SevenNet-0 (machine-learned potential) run on ScGaTa2O8 (Imm2) (remark: without LO-TO splitting) finished: maximum zone-center phonon frequency (no LO-TO splitting) = 806 cm-1
HSE06@PBE run on ordered W0.5Mo0.5SSe (P-6m2), -3.6% biaxial strain parallel to (0001), zero out-of-plane strain finished: calculated minimum direct energy gap = 1.978 eV [measured: W0.5Mo0.5SSe (alloy, P63/mmc): optical gap = 1.74 eV (nanostructure, UV-Vis absorbance)]
HSEsol run on ScPb2NbO6 (Amm2) finished: calculated minimum direct energy gap = 3.788 eV [measured: ScPb2NbO6 (alloy, Pm-3m): band gap = 3.2 eV (optical absorption edge)]
PBE0@PBE run on InGa2N3 (R3), +1.2% biaxial strain in the (0001) plane finished: calculated minimum direct energy gap = 2.322 eV
PBE+D3(BJ) run on InTe (R3m) finished: lowest zone-center optical phonon frequency (negative if imaginary) = 32.44 cm-1
PBEsol run on TiPt4Al (F-43m) finished: formation energy from the elements = -0.38 eV atom⁻¹
PET-MAD-S 1.6+D3(BJ) (machine-learned potential) run on ordered In0.75Ga0.25Se0.5S0.5 (P3m1), (0001) biaxial strain, ε = +1.5% finished: cell volume per atom = 27.1 Å³ per atom
rVV10 run on Ge2SSe (Pmn21) finished: maximum distance from Ge to its first-shell neighbors = 2.631 Å